Sr2GaTaO6 in I4/m; Boltzmann equation in the hybrid HSE06; relative coherence contribution to the lattice thermal conductivity at 300 K (BTE, HSE06) 13.94 %; HSE06 Boltzmann-transport lattice thermal conductivity anisotropy (highest/lowest direction) at 300 K 1.24; smallest principal value of the HSE06 BTE lattice thermal conductivity tensor at 300 K 3.75 W/m-K; mean frequency-normalised phonon linewidth at 300 K from HSE06 Boltzmann transport 3.36 %; orientation-averaged phonon thermal conductivity at 300 K calculated with the HSE06 hybrid functional 4.05 W/m-K
orthorhombic Cs<sub>3</sub>NbO<sub>4</sub> in Imm2; HSE06; ΔE<sub>f</sub> -2.19 eV per atom
(331)-oriented cubic MgAg<sub>2</sub>In surface in Fm-3m; r²SCAN; workfunction 3.98 eV
Cs2BiHgI6 in P21/c; r²SCAN+rVV10; bulk modulus K 18 GPa
trigonal Sr<sub>5</sub>Ta<sub>4</sub>O<sub>15</sub> in P-3m1; HSE06; atomic volume 13.3 Å³/atom
rhombohedral Pb<sub>4</sub>SnS<sub>5</sub> in R-3m; r²SCAN; ΔE<sub>f</sub> -0.61 eV per atom
orthorhombic Sc<sub>5</sub>Zr<sub>5</sub>Ga<sub>6</sub> in Amm2; r²SCAN; atomic volume 20.4 Å³/atom
monoclinic Sr<sub>2</sub>Bi<sub>2</sub>O<sub>5</sub> in P2<sub>1</sub>/m; r²SCANh; optical dielectric constant 3.94; wavenumber of the lowest optical phonon at the Γ point 42 cm-1; max. Gamma-point phonon frequency (incl. LO/TO splitting) 683 cm-1
bilayer ruthenate Ca<sub>3</sub>Ru<sub>2</sub>O<sub>7</sub>; r²SCAN; D<sub>calc</sub> 4.97 g/cc; decomposition energy (negative if stable) 8 meV/atom; cohesive energy of the solid 5.49 eV per atom; DOS(E<sub>F</sub>) 0.30 per eV per atom
orthorhombic Sr<sub>2</sub>Au<sub>3</sub>Sb in Fmmm; r²SCAN; D<sub>calc</sub> 9.12 g/cc; decomposition energy (negative if stable) 43 meV/atom; cohesive energy of the solid 3.58 eV per atom; DOS(E<sub>F</sub>) 0.33 per eV per atom
orthorhombic ZnAlAsS in Pmn2<sub>1</sub>; r²SCANh; computed energy band gap 2.29 eV
Sc3NiSi3 in C2/m; r²SCAN; mean imaginary relative permittivity ε″ due to interband transitions in the 800–2500 nm range 31.7; mean absorption cross section per unit volume of a small sphere in water at wavelengths from 700 to 1350 nm 7.1 μm² per μm³; mean absorption cross section per unit volume of a small sphere in water at wavelengths from 400 to 700 nm 14.6 μm² per μm³
rhombohedral Sc<sub>4</sub>Ru<sub>3</sub>Ga in R-3m; r²SCAN+rVV10, from the Fermi surface; ⟨ω<sub>p</sub>⟩ 3.89 eV
trigonal LaHfSbO<sub>6</sub> in P312; r²SCAN; total (electronic + ionic) dielectric constant 16.7
tetragonal Nb<sub>3</sub>Si in I-4; r²SCAN; ratio of the second-largest to the largest principal plasma energy 1; integrated solar absorptance A<sub>sol</sub> of an optically flat surface 39 %; visible light transmittance of a film 10 nm thick 18.6 %; −Re(ε)/Im(ε) at a wavelength of 555 nm 0.00; reflectance at 555 nm 56 %; polarised reflectance contrast ΔR at 555 nm 1 points
cubic ordered Mg<sub>0.25</sub>Cd<sub>0.75</sub>S in P-43m; G0W0 from r²SCAN (with r²SCAN's spin-orbit coupling added); computed G0W0+SOC direct band gap 3.05 eV; computed energy difference between the lowest direct and fundamental quasiparticle gaps (G₀W₀ including spin–orbit coupling) 0.00 eV
chalcopyrite CaGeN<sub>2</sub>; r²SCAN; shear modulus G 55 GPa; E 144 GPa
monoclinic Sb<sub>3</sub>S<sub>4</sub>Cl in Cc; HSE06; ΔE<sub>f</sub> -0.36 eV per atom
tetragonal Sc<sub>2</sub>Ni<sub>2</sub>Sn in P4/mbm; r²SCAN; computed energy band gap 0.00 eV
Ruddlesden-Popper Ba2ZrO4 in I4/mmm; r²SCAN; electronic contribution to the dielectric constant from r2SCAN 4.15
MgCr2O4 in Fd-3m; r²SCAN+U+rVV10; ΔE<sub>f</sub> -2.62 eV per atom [experimental value: formation enthalpy = -1784 kJ/mol, or -2.641 eV/atom (298.15 K, assessed experimental thermochemistry)]
Ca2TiO4 in P4122; r²SCANh; computed energy band gap 4.64 eV
rhombohedral Ba<sub>2</sub>SbBr in R-3m; AMSET without the carriers' screening of phonons (r²SCAN's bands fitted to HSE06's, with spin-orbit coupling); AMSET-calculated hole mobility μ<sub>h</sub> at 900 K 1 cm2/V·s; (S²σ)_max for hole doping (AMSET, T = 900 K) 1.5 μW/(cm K²); S (AMSET, p = 10¹⁹ cm⁻³, T = 900 K) 521 μV/K; peak p-type ZT at 900 K with an assumed lattice thermal conductivity 0.13; μ<sub>h</sub> (AMSET, 900 K, second-best axis) 1 cm2/V·s; inverse hole lifetime due to polar phonons in the impurity-free crystal at 900 K 1013.1 per ps
(110)-oriented cubic ordered CaTe<sub>0.25</sub>S<sub>0.75</sub> surface in Pm-3m; r²SCAN; E<sub>surf</sub> 0.53 J/m²
tetragonal Ce<sub>3</sub>GeO<sub>8</sub> in I-42m; r²SCAN; D<sub>calc</sub> 6.58 g/cc; decomposition energy (negative if stable) 54 meV/atom; cohesive energy of the solid 6.40 eV per atom
ε-cobalt monosilicide; Meep, on r²SCAN; wire-grid polarizer extinction ratio at 248 nm 44.7 dB; wire-grid polarizer transmittance at 248 nm 35 %
Ag2HfIn in Fm-3m; r²SCAN; ΔE<sub>f</sub> -0.05 eV per atom
thortveitite (Sc2Si2O7) in C2/m; r²SCAN, on the structure from HSE06, of the electrons alone, at long wavelengths; refractive index from the r2SCAN meta-GGA 1.826; optical birefringence from the r2SCAN functional 0.076 [experimental value: refractive index = 1.793 (thortveitite, single crystal, at 589 nm, middle principal value)]
monoclinic Na<sub>2</sub>CuGaO<sub>4</sub> in P2/m; r²SCAN+U; net magnetization 0.00 Bohr magnetons per atom
monoclinic Ca<sub>2</sub>FeNbO<sub>6</sub> in P2<sub>1</sub>/c; r²SCAN; min ω<sub>opt</sub>(Γ) over both magnetic orders 105 cm-1; spin-phonon shift at the Brillouin zone centre 3 cm-1
rhombohedral CaBi<sub>2</sub>Se<sub>4</sub> in R-3m; r²SCAN+rVV10; shear modulus G 22 GPa; E 56 GPa
(102)-oriented ThCr2Si2-type LaCo<sub>2</sub>Si<sub>2</sub> surface in I4/mmm; r²SCAN; E<sub>surf</sub> 1.56 J/m²